HSE06 run on rutile WO2 (P4_2/mnm, tetragonal), -1% (100) biaxial strain finished: calculated bandgap energy = 0.00 eV
HISS run on TiCr2AlC2 (P6_3/mmc, hexagonal), ε = +2% along [0001], all other strain components zero finished: calculated bandgap energy = 0.00 eV
HSE06 run on GaAl4P2As3 (R3m, rhombohedral), +5.4% shear deformation between [11-20] and [0001] finished: calculated bandgap energy = 1.75 eV
HSE06 run on ordered Sc0.25Al0.75N (R3m, rhombohedral), -2.25% (11-20) biaxial strain, out-of-plane dimension fixed finished: calculated bandgap energy = 4.23 eV
PBEsol run on Cu2ZnSnS2Se2 (P1, triclinic) finished: calculated bandgap energy = 0.00 eV
MS-B86bl run on WNi7 (P-6m2) finished: calculated bandgap energy = 0.00 eV
vdW-DF-cx run on ZrTiSi (Pnma, orthorhombic), at the lattice parameters of ZrNiSi finished: calculated bandgap energy = 0.00 eV
B1WC run on Ba2In2O5 (Ima2, orthorhombic), +1% (001) biaxial strain finished: calculated bandgap energy = 2.02 eV [lab value: Ba2In2O5 (Ima2): optical gap = 2.94 eV (at an unstated temperature, by diffuse reflectance spectroscopy, on a polycrystal)]
PBEsol run on AgTiPt6 (P4/mmm, tetragonal) finished: calculated bandgap energy = 0.00 eV
LDA run on Ag2ZnGeS4 (I-42m) finished: calculated bandgap energy = 0.41 eV [lab value: band gap = 2.5 eV (tetragonal)]
r2SCAN+SOC run on CrGa (Fd-3m, cubic), at the lattice parameters of CrAl finished: calculated bandgap energy = 0.00 eV
r2SCAN run on AgAl3Bi2Se2 (P-4m2, tetragonal), under 1 GPa finished: calculated bandgap energy = 0.16 eV